Calculated properties

SbH3 (Ama2)
functional: sX-LDA
remark: doubtful: it relaxed to a cell whose proportions differ from the given one's by over 8%
calculated electronic band gap: 2.56 eV

orthorhombic Pd₆CoAl₂ (Fmmm), -2% (001) biaxial strain
functional: r2SCAN
remark: doubtful: the cells may be in different spin or electronic states, so their differences needn't come from the stated change
density of states N(E) averaged over approximately EF ± 0.2 eV: 0.679 states/eV per atom
spin polarisation in the vicinity of the Fermi level: -57.13 %
maximum local spin moment: 2.088 μ_B

rosiaite (PbSb₂O₆), +1.5% [11̄00] uniaxial strain, lateral dimensions fixed
functional: HSE06@PBE
calculated lowest direct bandgap: 3.408 eV

AuRhSe2 (P63/mmc), +6.75% shear strain between [0001] and [11-20]
functional: LC-ωPBE
calculated lowest direct bandgap: 6.121 eV
E_strain: 4.706 meV atom⁻¹
σ_shear: 1.072 GPa

rhombohedral InGa₃Al₃P₇ (R3m)
functional: PET-OMAD-S (machine-learned potential)
remark: without LO-TO splitting
maximum zone-center phonon frequency (no LO-TO splitting): 456 cm^-1

beta-Si₃N₄, uniaxial strain ∥ [0001]: -2.4%
functional: PBEsol
lowest zone-center optical phonon frequency (negative if imaginary): 179.1 cm^-1
average electronic part of the relative permittivity: 4.292
direction-averaged n(0): 2.072
ne − no: 0.001
lab value: unstrained Si3N4 (P63/m): electronic permittivity = 4; unstrained Si3N4 (β, P63/m): refractive index = 2.02 (single crystal, at 589 nm, in the basal plane, immersion)

tetragonal MgSc₂Se₄ (P4̄2m)
functional: HSE06
calculated density: 3.460 g/cm³
mean nearest-neighbour (NN) spacing: 2.575 Å
lattice parameter a: 5.913 Å
unit cell dimension c: 5.905 Å
avg. NN distance at the Sc site (4 neighbors): 2.574 Å

trigonal MgHg₅S₃Te₃ (P3m1)
functional: r2SCAN
single-crystal elastic constant C44: 10.05 GPa
Poisson's ratio (Voigt–Reuss–Hill average): 0.380
isotropic aggregate VP: 3.010 km s⁻¹
transverse sound velocity vt of the polycrystalline aggregate: 1.323 km s⁻¹
Debye temperature ΘD from the average sound velocity: 142.6 K

rhombohedral C₃H₁₂AlN (R3m), +2.4% (112̄0) biaxial strain
functional: v2-sregTM
CBM effective mass: 1.65 m_0

rhombohedral RbIn₂TiCl₆ (R3), -0.75% (0001) biaxial strain
functional: PBEsol
mean atomic volume: 30.4 Å³/atom

orthorhombic Ca₄ZnCu₅In₂ (Amm2)
functional: HSE06
density of states N(E) averaged over approximately EF ± 0.4 eV: 0.353 states/eV per atom

orthorhombic IF₅ (Cmc2₁), at a pressure of 3 GPa
functional: PET-OMAD-S+D3(BJ) (machine-learned potential)
mean atomic volume: 14.2 Å³/atom
lab value: IF5 (C2/c) at ambient pressure: volume = 15.91 Å³/atom (diffraction)